compound; symmetry; theory; volume [Å³/atom]; lab value
strontium copper phosphide Sr₂Cu₆P₅; #139; PBEsol; 15.3; volume 16.06 Å³/atom (293 K, diffraction)
La₃Ge₂Si₂; #12; r2SCAN; 25.1; -
Ba₂FeO₃Br; #129; r2SCAN+U+rVV10; 18.6; -
BaSrMgWO₆; #216; r2SCAN; 12.9; -
vanadium oxide V₃O₇; #15; r2SCAN+U; 12.2; -
strontium zinc gallium hydride Sr₄Zn₃GaH₄; #6; r2SCAN; 22.1; -
half-Heusler LiZnP; -; LAK; 16.0; volume 16.08 Å³/atom (diffraction)
strontium copper manganese oxide Sr₄CuMn₂O₉; #1; r2SCAN+U+rVV10; 12.8; -